{"formula": "LuInScAlO6", "sg": "#146", "xc": "PBEsol", "formation energy per atom [eV/atom]": -2.9}
{"formula": "Sc2GeSiO7", "sg": "#8", "case": "+1.6% biaxial strain in the (001) plane, other dimensions held", "xc": "rigid-ion Morse (force field)", "elastic strain energy [meV/atom]": 6.500, "mean in-plane stress σ∥ (positive = tensile) [GPa]": 5.146}
{"formula": "YScInAlO6", "sg": "#146", "case": "+3% uniaxial strain along [1-100]", "xc": "SevenNet-0 (machine-learned potential)", "elastic strain energy [meV/atom]": 5.699, "uniaxial normal stress (compression negative) [GPa]": 4.983}
{"formula": "Nb3WNi4Si4", "sg": "Pm", "case": "-2.4% biaxial strain in the (001) plane", "xc": "PET-MAD-S 1.6 (machine-learned potential)", "cell volume per atom [Å3/atom]": 13}
{"formula": "IrNiGeSi", "sg": "#26", "case": "+2.4% uniaxial strain along [001]", "xc": "LDA", "cell volume per atom [Å3/atom]": 13}
{"formula": "K4CdP2", "sg": "R-3m", "case": "+1.6% uniaxial strain along [11-20]", "xc": "PBEsol", "remark": "without LO-TO splitting", "maximum zone-center phonon frequency (no LO-TO splitting) [cm^-1]": 345, "experimental value": "unstrained K4CdP2 (R-3m): highest zone-centre phonon 355 cm⁻¹ (powder, far-infrared absorption)"}
{"formula": "GePb4", "sg": "#166", "xc": "PBE+SOC", "remark": "doubtful: it includes the strain energy of another functional's geometry", "formation energy per atom [eV/atom]": 0.3}
{"formula": "hexagonal Y2O3", "sg": "#164", "case": "-1% biaxial strain in the (10-10) plane", "xc": "PBEsol", "remark": "without LO-TO splitting", "maximum zone-center phonon frequency (no LO-TO splitting) [cm^-1]": 511, "experimental value": "unstrained Y2O3 (Ia-3): highest zone-centre phonon 592 cm⁻¹ (powder, Raman)"}
{"formula": "SnGeO2", "sg": "#129", "case": "+4.5% biaxial strain in the (001) plane", "xc": "rev-vdW-DF2", "elastic strain energy [meV/atom]": 33.05, "mean in-plane stress σ∥ (positive = tensile) [GPa]": 6.979}
{"formula": "α-quartz GeO2", "xc": "PBEsol", "cell volume per atom [Å3/atom]": 14, "experimental value": "volume 13.54 Å³/atom (298 K, diffraction)"}
{"formula": "InBPSb", "sg": "R3m", "case": "at 3 GPa", "xc": "PBEsol", "θD from the mean sound velocity [K]": 351.6}
{"formula": "Sn7ZnO8", "sg": "#25", "case": "-1% biaxial strain in the (001) plane", "xc": "PBE+D3(BJ)", "cell volume per atom [Å3/atom]": 17}